Calculated properties

formula & symmetry & case & theory & remark & maximum zone-center phonon frequency (no LO-TO splitting) [cm⁻¹] & experiment \\
\hline
As2OSeS & P1 & -2.4% (010) biaxial strain & HSE06+D3(BJ) & without LO-TO splitting & 759 & - \\
AlCdIr$_2$ & P4/mmm & using the Ir$_2$ZnAl cell parameters & HSE03 & without LO-TO splitting & 412 & - \\
Ca2Co2BSi & Immm & -3% biaxial strain in the (100) plane & DFT-PBEsol & without LO-TO splitting & 894 & - \\
HgCd$_4$SeTe$_4$ & I$\bar{4}$ & under uniaxial strain of -1.2% in the [110] direction & DFT-PBEsol & without LO-TO splitting & 175 & - \\
argyrodite Li$_6$PO$_5$Br & - & using the Li$_6$PO$_5$Cl cell parameters & DFT-PBEsol & without LO-TO splitting & 1018 & - \\
MgNb2B6 & P6/mmm & - & PET-OMat-S (machine-learned potential) & without LO-TO splitting & 839 & - \\
AlGaPt$_2$Zr$_2$ & P$\bar{6}$m2 & - & MACE-MPA-0 (machine-learned potential) & without LO-TO splitting & 307 & - \\
ZnRu$_2$Y$_2$ & Immm & +3.6% shear, axes [010] and [100] & DFT-PBEsol & without LO-TO splitting & 224 & - \\
CdSiN$_2$ & I$\bar{4}$2d & - & DFT-r2SCAN & without LO-TO splitting & 923 & - \\
Sn$_2$Ru & I4/mcm & -1.6% equibiaxial strain in (100) & DFT-r2SCAN & without LO-TO splitting & 243 & - \\
AlInSc$_2$N$_4$ & C2/m & under uniaxial strain of -1.6% in the [100] direction & DFT-PBEsol & without LO-TO splitting & 654 & - \\
TiSrO$_3$ & R$\bar{3}$ & +3% equibiaxial strain in (10$\bar{1}$0) & DFT-PBEsol & without LO-TO splitting & 674 & unstrained TiSrO3 (cubic perovskite, Pm-3m): highest zone-centre phonon 544 cm⁻¹ (single crystal, 300 K, infrared ellipsometry) \\
NaCl-type CdS & - & under uniaxial strain of +4.5% in the [001] direction & vdW-DF-C09 & without LO-TO splitting & 171 & CdS (F-43m): highest zone-centre phonon 246 cm⁻¹ (film, 4.1 nm, 100 K, in situ resonant Raman) \\
InHCl & I4/mmm & at p = 4 GPa & DFT-r2SCAN & doubtful: two programs disagree under PBEsol; without LO-TO splitting & 4324 & - \\
ordered Ge$_{0.75}$Si$_{0.25}$ & Pmma & under biaxial strain of +3% in the (010) plane, other dimensions fixed & PET-MAD-S 1.6 (machine-learned potential) & without LO-TO splitting & 370 & - \\
Al$_2$In$_2$NAs$_3$ & P3m1 & using the In$_2$Al$_2$NP$_3$ cell parameters & PET-MAD-S 1.6 (machine-learned potential) & without LO-TO splitting & 567 & - \\
Al$_3$BP$_3$As & Pmm2 & -1.5% equibiaxial strain in (001) & DFT-r2SCAN & without LO-TO splitting & 648 & - \\
MoAs$_2$ & C2/m & initial structure: C2/m & PET-OMAD-S (machine-learned potential) & without LO-TO splitting & 295 & - \\
CuBC$_4$N$_4$ & P$\bar{4}$3m & - & HSEsol & without LO-TO splitting & 2379 & - \\
zinc-blende BN & - & - & DFT-r2SCAN & without LO-TO splitting & 1040 & highest zone-centre phonon 1055 cm⁻¹ (zinc blende, UV Raman) \\
Co$_2$LaSrN$_2$ & P$\bar{4}$m2 & using the SrLaRh$_2$N$_2$ cell parameters & DFT-HSE06 & without LO-TO splitting & 538 & - \\
RbScO2 & P63/mmc & - & DFT-r2SCAN & without LO-TO splitting & 601 & - \\
In4SeS3 & Cm & - & HSE06+D3(BJ) & without LO-TO splitting & 322 & - \\
Zr5Hg & P4/mmm & - & MACE-MPA-0 (machine-learned potential) & without LO-TO splitting & 152 & - \\
HgLi$_2$SiSe$_4$ & I$\bar{4}$2m & - & DFT-r2SCAN & without LO-TO splitting & 437 & - \\
PbCsSe$_3$ & P$\bar{1}$ & - & DFT-r2SCAN & without LO-TO splitting & 247 & - \\
Zn$_4$Cd$_2$MgO$_7$ & Cm & under biaxial strain of +1% in the (001) plane, other dimensions fixed & DFT-r2SCAN & without LO-TO splitting & 545 & - \\
HgZn$_3$Sr$_4$As$_4$ & P1 & - & MACE-MPA-0 (machine-learned potential) & without LO-TO splitting & 173 & - \\
InAgSe$_2$ & R$\bar{3}$m & -0.75% equibiaxial strain in (11$\bar{2}$0) & DFT-PBEsol & without LO-TO splitting & 165 & unstrained InAgSe2 (I-42d): highest zone-centre phonon 219 cm⁻¹ (single crystal, polarised far-infrared reflectivity at room temperature) \\
CuNiRhZr & Pmmm & - & MACE-MPA-0 (machine-learned potential) & without LO-TO splitting & 236 & - \\
GaInAu$_2$Te$_4$ & I$\bar{4}$2m & using the Ag$_2$InGaTe$_4$ cell parameters & DFT-PBEsol & without LO-TO splitting & 197 & - \\
CoZrGe & P4/nmm & - & MACE-MPA-0 (machine-learned potential) & without LO-TO splitting & 276 & - \\